Calculated properties

RbGa₃ (space group I4̄m2, no. 119), under biaxial strain of +2.4% in the (100) plane by PBE → unit-cell edge length a 6.449 Å, unit cell dimension c 15.61 Å, density 4.527 g/cm³, mean nearest-neighbour (NN) spacing 2.877 Å, minimum first-shell coordination distance d_min of Ga 2.512 Å, largest Ga–ligand distance in the first coordination shell 2.926 Å; vs expt.: unstrained RbGa3 (I-4m2): a = 6.315 Å (single crystal, single-crystal X-ray diffraction)
YCr₅Fe₇ (space group Imm2, no. 44), (001)-plane biaxial strain: +2%, cell clamped out of plane by PBEsol → electronic density of states near the Fermi level (within about 0.4 eV) 1.173 states/eV per atom, spin polarisation in the vicinity of the Fermi level -4.48 %, largest on-site spin moment 1.851 μB, avg. in-plane stress (+ = tension) 8.299 GPa
Bh-ordered CoPt by EAM (force field) → VRH shear modulus G 59.59 GPa, VRH-averaged elastic modulus E 165.2 GPa, C11 336.4 GPa, C12 225.5 GPa, C13 187.7 GPa, C33 311.5 GPa; vs expt.: CoPt (phase not stated): Young's modulus = 196.13 GPa (tempered after quenching, partly ordered)
antiperovskite Co₃SnC, ISPIN = 1 by PBEsol → volume per atom 11 Å³/atom